In the lab, unstrained SiO2 (P3121) shows a volume of 12.56 Å³/atom (diffraction). With DFT-r2SCAN, we obtain for SiO₂ (silica) in #5 (biaxially strained by -2.4% in the (010) plane) a cell volume per atom of 14.4 Å^3/atom. With DFT-PBEsol, we obtain for Ti3C2Ta in P63/mmc a cell volume per atom of 12.6 Å^3/atom. With PET-OMat-S (machine-learned potential), we obtain for Hf₂AlC in #166 a cell volume per atom of 16.7 Å^3/atom. With DFT-PBEsol, we obtain for Li2InAlSe4 in I-4 a cell volume per atom of 24.3 Å^3/atom. With DFT-r2SCAN, we obtain for Si₂GeSn in #156 a cell volume per atom of 24.1 Å^3/atom. As measured, unstrained MnAlGe (P4/nmm) has a volume of 15.15 Å³/atom (diffraction). With DFT-PBEsol, we obtain for Cu2Sb-type manganese aluminum germanide in #129 (biaxially strained by +2% in the (110) plane) a cell volume per atom of 14.8 Å^3/atom. In the lab, Cu2O (Pn-3m) shows a volume of 12.97 Å³/atom (diffraction). Calculations on cuprite cuprous oxide with DFT-r2SCAN yield a cell volume per atom of 12.8 Å^3/atom. With OFR2, we obtain for PtIr₂Si₄ in #166 (P = 3 GPa) a cell volume per atom of 15.1 Å^3/atom. Experiment gives MoTe2 (P63/mmc) a volume of 24.96 Å³/atom (diffraction). Calculations on 2H-molybdenum ditelluride in #194 with DFT (LDA) yield a cell volume per atom of 24.1 Å^3/atom. With DFT-r2SCAN, we obtain for Ge₃Si₂C in #119 (P = 10 GPa) a cell volume per atom of 16.6 Å^3/atom. Calculations on MgHg3Te4 in P-4m2 with revTPSS yield a cell volume per atom of 35.2 Å^3/atom. With DFT-r2SCAN, we obtain for WRu₂VC₄ in #25 a cell volume per atom of 9.7 Å^3/atom. Calculations on RbTlSn₂Cl₆ in #146 with DFT-PBEsol yield a cell volume per atom of 32.1 Å^3/atom. With SOGGA, we obtain for SiGe in Pmm2 a cell volume per atom of 21.1 Å^3/atom. Experimentally, unstrained ScSe (Fm-3m) has a volume of 20.09 Å³/atom (diffraction). With DFT (LDA), we obtain for NaCl-type scandium monoselenide (biaxially strained by -2% in the (001) plane) a cell volume per atom of 18.4 Å^3/atom. With TM, we obtain for ScGe (scandium monogermanide) in #63 a cell volume per atom of 18.7 Å^3/atom.